Benchmark for SrCl2·6H2O (P321)

Formation energy
- calculated, r2SCAN+rVV10: -1.347 eV/atom
- measured: -2624 kJ/mol for SrCl2H12O6, or -1.295 eV per atom (formation enthalpy)
- measured: -2623.8 kJ/mol for SrCl2(H2O)6, or -1.2949 eV/atom (formation enthalpy, 298 K)
- measured: -2628.7 kJ/mol for SrCl2(H2O)6, or -1.2974 eV/atom (formation enthalpy, 298.15 K)

Lattice constant a
- calculated, HSE: 7.972 Å
- measured: 7.96 Å (diffraction)
- measured: 7.93 Å (J1_3 type)
- measured: 7.956 Å (trigonal)

Density
- calculated, r2SCAN+rVV10: 2.05 g/cm³
- measured: 1.96 g/cm³ (trigonal)
- measured: 1.933 g/cm³ (290 K, listed as specific gravity)
- measured: 1.93 g/cm³ (288 to 298 K)

Static dielectric constant
- calculated, r2SCAN and r2SCAN+rVV10: 6.27
- measured: 8.52 (298 K)
- measured: 8.5

Volume
- calculated, r2SCAN+rVV10: 10.28 Å³/atom
- measured: 10.78 Å³/atom (diffraction)